When Na2MnGe2Se6 (I4/mcm) is calculated with HSE, the ΔE<sub>f</sub> is -0.8 eV/atom.
When zinc-blende InAs is calculated with optB88-vdW, the ΔE<sub>f</sub> is -0.2 eV/atom. In experiments on it, the formation enthalpy is -58.6 kJ/mol (298 K).
We ran MS2 on LiBO<sub>2</sub> (P2<sub>1</sub>/c) and found that its ΔE<sub>f</sub> is -2.4 eV/atom. When it is measured, the formation enthalpy is -1019.2 kJ/mol, or -2.6408 eV/atom (monoclinic, 298 K).
We ran vdW-DF2 on delafossite CuGaO<sub>2</sub> (R-3m) and found that its ΔE<sub>f</sub> is -1.5 eV/atom.
We ran HSE on rutile MgF2 (P42/mnm) and found that its ΔE<sub>f</sub> is -3.7 eV/atom. When it is measured, the formation enthalpy is -1124.2 kJ/mol (298 K).
We ran MS2 on CsCl-type YIr and found that its ΔE<sub>f</sub> is -0.7 eV/atom. As measured, YIr (Pm-3m) has a formation enthalpy of -132 kJ/mol (powder, direct synthesis calorimetry at 1473 K).
When cubic PrH<sub>2</sub> is calculated with r2SCAN+rVV10, the ΔE<sub>f</sub> is -0.7 eV/atom. Experimentally, it has a formation enthalpy of -47.4 kcal/mol (298 K).
When cotunnite-type PbBr<sub>2</sub> is calculated with GGA-PBEsol, the ΔE<sub>f</sub> is -0.9 eV/atom. As measured, PbBr2 (Pnma) has a formation enthalpy of -278.7 kJ/mol (standard enthalpy quoted from a thermochemical table).
We ran BEEF-vdW on Bi<sub>2</sub>Ge<sub>3</sub>O<sub>9</sub> (P6<sub>3</sub>/m) and found that its ΔE<sub>f</sub> is -1.5 eV/atom.
When EuZn<sub>2</sub>P<sub>2</sub> (P-3m1) is calculated with r2SCAN+D3, the ΔE<sub>f</sub> is -0.9 eV/atom.
We ran PBE+U on spinel ZnCr<sub>2</sub>S<sub>4</sub> (Fd-3m) and found that its ΔE<sub>f</sub> is -0.8 eV/atom.
When rock-salt LiF is calculated with HSE, the ΔE<sub>f</sub> is -3.1 eV/atom. In experiments on LiF (Fm-3m), the formation enthalpy is -145.7 kcal/mol (298 K).